First-principles data

barium manganese fluoride (Cmc2<sub>1</sub>, no. 36), (010) surface plane, 7.5 Å thin film by LDA+U (remark: not the ground state) → net magnetic moment 0.83 μB/atom
potassium tetrafluoronickelate(II) (I4/mmm, no. 139) by r²SCAN+rVV10 (remark: not the ground state) → net magnetic moment 0.29 μB/atom
IrLa<sub>2</sub>MgO<sub>6</sub>, (010)-cut slab, film thickness ~8 Å by PBEsol → net magnetic moment 0.10 μB/atom
GdSeO<sub>3</sub>Cl (Pnma, no. 62) by BEEF-vdW → net magnetic moment 1.17 μB/atom
Co<sub>2</sub>ZrP<sub>2</sub> (I4/mmm, no. 139), (100) surface plane, 7.3 Å thin film by LDA → net magnetic moment 0.00 μB/atom
Co<sub>3</sub>W, (100)-cut slab, film thickness ca. 8 Å, {0001} surface in the underlying hexagonal setting, Ir substitution at the outermost Co positions by r2SCAN → net magnetic moment 0.43 μB/atom
CdFe<sub>4</sub>Ta (F-43m, no. 216) by HSE06 → net magnetic moment 1.49 μB/atom
CrCaF<sub>5</sub> (C2/c, no. 15) by HSE06 → net magnetic moment 0.43 μB/atom
Co2Pt3Ni4 (C2/m) by r2SCAN → net magnetic moment 0.92 μB/atom
Ga<sub>5</sub>CoRh<sub>4</sub> (P4/mmm, no. 123), (110) surface plane, 6.3 Å thin film by HSE06 → net magnetic moment 0.15 μB/atom
AuRhFe<sub>2</sub> (I4/mmm, no. 139) by PBEsol → net magnetic moment 1.63 μB/atom
CoNdAsO (P4/nmm, no. 129) by PBEsol → net magnetic moment 0.87 μB/atom
Pd<sub>4</sub>Mn (I4/m, no. 87) by HSE06 (remark: not the ground state) → net magnetic moment 1.10 μB/atom
sodium nickel oxide (Pmmn, no. 59), (100) surface plane, 7.0 Å thin film by r2SCAN → net magnetic moment 0.44 μB/atom
PdMnYSi<sub>2</sub>, (100)-cut slab, thickness ≈ 8 Å, Cu substituted for the outermost Mn by HSE06 → net magnetic moment 0.37 μB/atom
lanthanum vanadite, (100)-cut slab, thickness ≈ 8 Å, S substituted for the outermost O by r2SCAN → net magnetic moment 0.40 μB/atom
BaAu2VSe4 (I222), (010) surface, 7.8 Å film by PBEsol → net magnetic moment 0.12 μB/atom
CsCl-type TmAu (Pm-3m), (110) surface, 7.5 Å film by PBEsol → net magnetic moment 0.59 μB/atom
GdPt2Si2 (P4/nmm), (100) surface, 6.3 Å film by HSEsol → net magnetic moment 1.50 μB/atom
Fe<sub>6</sub>Ge<sub>2</sub>P (P-62m, no. 189), (10-10) surface plane, 16.4 Å thin film by HSE06 → net magnetic moment 1.68 μB/atom
ZnCo<sub>2</sub>V<sub>2</sub> (P4/mbm, no. 127), (100) surface plane, 10.1 Å thin film by PBEsol → net magnetic moment 0.25 μB/atom
Ni<sub>9</sub>Y<sub>2</sub>Mg (R3m, no. 160) by PBEsol → net magnetic moment 0.13 μB/atom
Ni<sub>2</sub>SnS<sub>3</sub> (P-3m1, no. 164) by HSE06 (remark: doubtful) → net magnetic moment 0.17 μB/atom
Mn<sub>3</sub>Ba<sub>2</sub>As<sub>2</sub>O<sub>2</sub> (I4/mmm, no. 139), (100) surface plane, 3.9 Å thin film by r²SCAN+SOC (remark: not the ground state) → net magnetic moment 1.40 μB/atom
CaCo4As2, (100) film, about 14 Å thick (on the ordered crystal's own axes), with Bi for the outermost As by PBEsol (remark: doubtful) → net magnetic moment 0.30 μB/atom
PtCo<sub>3</sub>Fe<sub>3</sub> (I4mm, no. 107) by r2SCAN (remark: doubtful: the cells may differ in a second way, such as a distortion that only some of them made, so their differences needn't come from the stated change) → net magnetic moment 2.13 μB/atom
IrCoGe2 (Fm-3m), (110) surface, 8.5 Å film by LDA → net magnetic moment 0.01 μB/atom
SnPd<sub>2</sub>Ti<sub>2</sub> (R-3m, no. 166), (0001) surface plane, 9.5 Å thin film by r2SCAN → net magnetic moment 0.18 μB/atom
Ni<sub>4</sub>RuCo<sub>5</sub>Rh<sub>2</sub> (Cm, no. 8) by r²SCAN+rVV10 → net magnetic moment 1.29 μB/atom
CoY<sub>2</sub>Si<sub>2</sub> (C2/m, no. 12), (010) surface plane, 6.1 Å thin film by HSE06 → net magnetic moment 0.29 μB/atom
In2MnZr2S6 (C2/m) by PBEsol (remark: not the ground state) → net magnetic moment 0.45 μB/atom
NiCo<sub>4</sub>Fe<sub>5</sub> (P4/m, no. 83) by HSEsol → net magnetic moment 2.44 μB/atom; vs measured: NiCo4Fe5 (alloy, Im-3m): saturation moment per atom 2.126 μB (300 K, VSM saturation at room temperature)